Computed values

Experiment gives Br6Cs2NaY (Fm-3m) a volume of 36.12 Å³/atom (diffraction).
Task: estimate the r2SCAN result for rhombohedral Br6Cs2NaY in R-3m.
Answer: volume 37.0 Å³/atom